{"formula": "ordered PbTi0.5Zr0.5O3", "sg": "Fm-3m, no. 225", "xc": "r2SCAN+rVV10", "calculated direct gap Eg,dir [eV]": 2.886}
{"formula": "silver nitrate", "sg": "R3c, no. 161", "case": "+2% axial strain in the [0001] direction", "xc": "LDA", "calculated direct gap Eg,dir [eV]": 1.565}
{"formula": "ordered In0.5Ga1.5O3", "sg": "R3, no. 146", "case": "+1.2% axial strain in the [0001] direction", "xc": "PBE+D3(BJ)", "calculated direct gap Eg,dir [eV]": 1.881, "measured": "In0.5Ga1.5O3 (alloy, monoclinic beta-Ga2O3 type (dominant), C2/m): band gap = 4.55 eV (film)"}
{"formula": "RbTlMg2F6", "sg": "P4/mmm, no. 123", "xc": "PBEsol", "calculated direct gap Eg,dir [eV]": 4.696}